Calculated properties

Task: estimate the MACE-MPA-0 (machine-learned potential) result for Ag3Al4Ti7 in P4mm.
Answer: G_Hill 56.81 GPa, Hill Young's modulus EH 148.4 GPa, elastic tensor component C11 196.0 GPa, elastic tensor component C12 73.13 GPa, elastic tensor component C13 107.9 GPa and elastic tensor component C33 179.1 GPa

Q: What does PBE+U give for FeLi2NaO3 in P4_2/mnm?
A: The atomic volume is 12 Å3/atom.

Task: estimate the PBE result for LiAgGa2 in Fm-3m (remark: doubtful).
Answer: mean Fermi speed 11.69 10⁵ m/s

Q: What does PBE give for Cr4MgO8 in F-43m (-1% equibiaxial strain in (001))?
A: The net magnetization is 0.8 μB per atom.

Task: estimate the LDA result for Cd2LaTaN4 in I-4m2.
Answer: near-Fermi-level density of states (DOS, window half-width ≈ 0.2 eV) 0.074 states/eV per atom

Q: What does PBE give for Al6Cr6Ho in Immm?
A: The length of lattice vector a is 5.043 Å, the unit cell dimension b is 8.669 Å and the unit-cell parameter c is 8.793 Å.

In experiments on Sb (R-3m) at ambient pressure, the volume is 30.20 Å³/atom (diffraction).
Q: What does PET-OMAD-S (machine-learned potential) give for rhombohedral Sb (under 3 GPa)?
A: The atomic volume is 28 Å3/atom.

Task: estimate the PBEsol+D3 result for wurtzite ZnSe in P63mc (+1.2% biaxial strain in the (10-10) plane).
Answer: wavenumber of the lowest-lying optical phonon at the Brillouin zone centre (negative if imaginary) 44.10 cm-1

Q: What does PBE+D3(BJ) give for ordered Mg0.5Zn0.5O in Pmma (-1% equibiaxial strain in (100))?
A: The longest center-to-vertex distance in the O coordination polyhedron is 2.179 Å and the lattice strain perpendicular to the (100) planes is 0.931 %.

Q: What does PBE give for AuPdSn2 in P-3m1 (uniaxial strain ∥ [0001]: +1.5%)?
A: The length of lattice vector a is 4.218 Å, the unit-cell parameter c is 5.764 Å, the mass per unit volume is 10.11 g cm⁻³, the average nearest-neighbor distance is 2.809 Å, the shortest center-to-vertex distance in the Pd coordination polyhedron is 2.787 Å and the longest center-to-vertex distance in the Pd coordination polyhedron is 2.882 Å.

Q: What does PBE0@PBE give for F2Sn in P4_2/mnm?
A: The theoretical minimum direct band gap is 4.401 eV.

Q: What does PBEsol give for ordered Al0.5Sc0.25In0.25N in P2/m (+2.4% uniaxial deformation along [001], cell otherwise fixed)?
A: The strain energy Es is 7.942 meV per atom and the stress along the uniaxial loading direction (positive for tension) is 10.55 GPa.

Task: estimate the PET-OMat-S (machine-learned potential) result for Co3Ni3Pt in R3m (remark: without LO-TO splitting).
Answer: highest optical phonon frequency at Γ 275 cm-1

Q: What does PBE give for CoDy4Mg in F-43m?
A: The E_form is -0.2 eV atom⁻¹.

Task: estimate the PBE+U result for Ba6O18PtV5 in P1.
Answer: atomic volume 14 Å3/atom

Q: What does PBEsol give for MoO5Zr in I4mm (under 4 GPa)?
A: The atomic volume is 19 Å3/atom.

Task: estimate the SevenNet-l3i5 (machine-learned potential) result for ordered Ge1.5Si1.5N4 in P-6 (+2% equibiaxial strain in (0001)).
Answer: atomic volume 12 Å3/atom

Measurements on CuPt7 (Fm-3m) find a volume of 14.77 Å³/atom (diffraction).
Q: What does PBEsol give for CuPt7 in Fm-3m?
A: The atomic volume is 15 Å3/atom.

Q: What does SevenNet-0 (machine-learned potential) give for CoNiSi4 in P4/mmm?
A: The atomic volume is 13 Å3/atom.

Measurements on Ga0.8In0.2N (alloy, P63mc) find a band gap of 2.4 eV (film, 298 K, n-type, corrected for Fermi energy using interpolated electron mass, resonant Raman scattering).
Task: estimate the PBEsol0 result for ordered Ga0.8In0.2N in R-3m.
Answer: theoretical energy gap 2.4 eV

Task: estimate the PBE result for GeO3Zn in Cm.
Answer: D(EF) 0.024 states/eV per atom

Q: What does PBE+D3(BJ) give for Hf2SeTe3 in P3m1?
A: The atomic volume is 28 Å3/atom.

Task: estimate the MACE-MPA-0+D3(BJ) (machine-learned potential) result for S8Sn3Zr in C2/m.
Answer: wavenumber of the lowest-lying optical phonon at the Brillouin zone centre (negative if imaginary) 31.09 cm-1

Experiment gives unstrained La2O7Ti2 (P21) a volume of 12.65 Å³/atom (diffraction).
Task: estimate the PET-OMAD-S (machine-learned potential) result for pyrochlore La2O7Ti2 in Fd-3m (+2% equibiaxial strain in (001)).
Answer: atomic volume 13 Å3/atom